{"formula": "niobium(V) oxide", "sg": "C2/m", "case": "+1.12% shear strain between [100] and [010]", "xc": "hybrid DFT (HSE06)", "calculated energy band gap [eV]": 4.13, "experimental value": "unstrained Nb2O5 (amorphous): band gap 3.4 eV"}
{"formula": "pseudobrookite magnesium dititanate", "case": "+0.8% biaxial strain in the (010) plane", "xc": "PET-OMAD-S (machine-learned potential)", "strain energy [meV/atom]": 1.272, "⟨σ_∥⟩ (tension positive) [GPa]": 2.212}
{"formula": "In₃GaAsSb₃", "sg": "R3m", "xc": "BEEF-vdW", "formation energy [eV atom⁻¹]": -0.13}
{"formula": "silicon diselenide", "sg": "P3̄m1", "xc": "MGGAC", "calculated energy band gap [eV]": 1.22, "experimental value": "SiSe2 (phase not stated): band gap 2.4 eV"}
{"formula": "C4H10Br2CuN10", "sg": "P-1", "case": "at 4 GPa", "xc": "rVV10", "lowest zone-center optical phonon frequency (negative if imaginary) [cm-1]": 68.24}
{"formula": "ScAuTe₂", "sg": "R3̄m", "case": "on the lattice of ScInTe2", "xc": "HISS", "remark": "doubtful", "calculated min. direct gap [eV]": 1.135}
{"formula": "Mg₅HgS₄Se₂", "sg": "P3m1", "case": "-3% biaxial strain in the (11-20) plane", "xc": "DFT (LDA)", "orientationally averaged effective hole mass (harmonic average) [m_e]": 0.459}
{"formula": "Cs₆OSe₂", "sg": "P3̄m1", "xc": "MVS", "remark": "doubtful", "orientationally averaged effective hole mass (harmonic average) [m_e]": 4.674}
{"formula": "PtAgB2F8", "sg": "P-3m1", "xc": "optB88-vdW", "mean density of states in a window of roughly ±0.4 eV centred on E_F [states/eV per atom]": 0.565}
{"formula": "tin(IV) sulfide", "sg": "P6̄m2", "xc": "HSE06+D3(BJ)", "calculated min. direct gap [eV]": 1.428, "median energy of optical transitions [eV]": 6.362, "experimental value": "SnS2 (CdI2 type (C6), P-3m1): smallest direct gap 2.88 eV (direct transition, optical absorption)"}
{"formula": "gamma-cesium lead triiodide", "case": "-0.75% biaxial strain in the (001) plane", "xc": "hybrid DFT (HSE06)", "cell length a [Å]": 10.73, "lattice constant b [Å]": 4.824, "lattice parameter c [Å]": 18.20, "density [g/cc]": 5.081, "⟨d_NN⟩ [Å]": 3.334, "d_min(Cs–first shell) [Å]": 3.949, "experimental value": "CsPbI3 (Pnma): a = 10.45, b = 4.796, c = 17.76 Å (295 K, diffraction, on the paper's own axes)"}
{"formula": "CaCdMg₄Cu₄", "sg": "P1̄", "xc": "DFT (PBEsol)", "density [g/cc]": 4.465, "⟨d_NN⟩ [Å]": 2.600, "cell length a [Å]": 5.873, "lattice constant b [Å]": 6.126, "lattice parameter c [Å]": 6.306, "⟨d⟩ from the Cd site to its 6 NNs [Å]": 2.784}
{"formula": "PdPbS", "sg": "Pca21", "xc": "DFT (PBEsol)", "mean density of states in a window of roughly ±0.4 eV centred on E_F [states/eV per atom]": 0.287, "G_VRH [GPa]": 34.04, "Young's modulus (Voigt–Reuss–Hill average) [GPa]": 91.58, "VRH Poisson's ratio": 0.345, "polycrystalline P-wave velocity [km s⁻¹]": 3.894, "aggregate shear-wave velocity V_S [km s⁻¹]": 1.893}
{"formula": "SrCaMg₂Ag₄", "sg": "Pmm2", "case": "+1.2% biaxial strain in the (010) plane", "xc": "DFT (r2SCAN)", "V/N [Å³/atom]": 24.8}
{"formula": "ordered Mg₀.₂₅Zn₀.₇₅Se", "sg": "Cm", "case": "Cm order with 46% unlike pairs", "xc": "BLYP+U+D4", "relative energy taking the Cm atomic ordering with 42% unlike-species pairs as zero [meV/atom]": -0.367}
{"formula": "TiVSn₂S₈", "sg": "P3̄m1", "case": "-2.4% biaxial strain in the (0001) plane", "xc": "DFT (LDA)", "magnetization M [μB/atom]": 0.08}
{"formula": "Ca2ZrO2Se2", "sg": "I4/mmm", "xc": "hybrid DFT (HSE06)", "calculated energy band gap [eV]": 2.94}
{"formula": "Sr2BiSbO4BrCl", "sg": "Pm", "xc": "HSE12s", "calculated min. direct gap [eV]": 4.798}
{"formula": "hafnium sesquioxide", "sg": "C2/m", "case": "+0.75% uniaxial strain along [010]", "xc": "PET-OMAD-S (machine-learned potential)", "strain energy [meV/atom]": 0.501, "uniaxial normal stress (compression negative) [GPa]": 1.634}
{"formula": "HgCdZn₂TeSe₃", "sg": "Pm", "xc": "SevenNet-0 (machine-learned potential)", "formation energy [eV atom⁻¹]": -0.49}
{"formula": "Sr₂RhPtSi₂", "sg": "P4̄m2", "xc": "DFT (PBEsol)", "formation energy [eV atom⁻¹]": -0.80}
{"formula": "Si₃H₁₀Cl₂N₂O₄", "sg": "P1̄", "xc": "rVV10", "calculated min. direct gap [eV]": 4.595}
{"formula": "C₄H₅BrAtN₃", "sg": "P1̄", "xc": "optB86b-vdW", "remark": "doubtful", "orientationally averaged effective hole mass (harmonic average) [m_e]": 4.775}
{"formula": "Co₂Pd₂Ni₃", "sg": "Cm", "xc": "DFT (PBEsol)", "K_0 [GPa]": 219}
{"formula": "Sc₄ZrS", "sg": "C2/c", "case": "at 0.5 GPa", "xc": "DFT (PBEsol)", "mean density of states in a window of roughly ±0.4 eV centred on E_F [states/eV per atom]": 1.029}
{"formula": "ScB₃N₄", "sg": "Amm2", "case": "Imm2 order", "xc": "hybrid DFT (HSE06)", "density [g/cc]": 3.423, "⟨d_NN⟩ [Å]": 1.582, "cell length a [Å]": 2.640, "lattice constant b [Å]": 7.069, "lattice parameter c [Å]": 6.936}
{"formula": "V₂MoAl", "sg": "P4₂/mmc", "xc": "hybrid DFT (HSE06)", "mean density of states in a window of roughly ±0.2 eV centred on E_F [states/eV per atom]": 0.785}
{"formula": "lanthanum orthophosphate", "sg": "I4₁/a", "xc": "DFT (PBEsol)", "V/N [Å³/atom]": 12.2, "experimental value": "LaPO4 (P21/c): volume 12.66 Å³/atom (diffraction)"}
{"formula": "Zn₃SeTe₂", "sg": "C222", "case": "+1.5% biaxial strain in the (001) plane", "xc": "hybrid DFT (HSE06)", "longest center-to-vertex distance in the Zn coordination polyhedron [Å]": 2.700, "ε_⊥ (normal to the (001) plane) [%]": -1.227}
{"formula": "Ir6SnGe", "sg": "P4/nbm", "xc": "SevenNet-l3i5 (machine-learned potential)", "K_0 [GPa]": 301}
{"formula": "TaW₂S₂Se₄", "sg": "P3m1", "case": "at 1 GPa", "xc": "HSE06+D3(BJ)", "mean density of states in a window of roughly ±0.2 eV centred on E_F [states/eV per atom]": 0.226}
{"formula": "ReCo₃", "sg": "P6₃/mmc", "xc": "DFT (r2SCAN)", "magnetization M [μB/atom]": 0.66}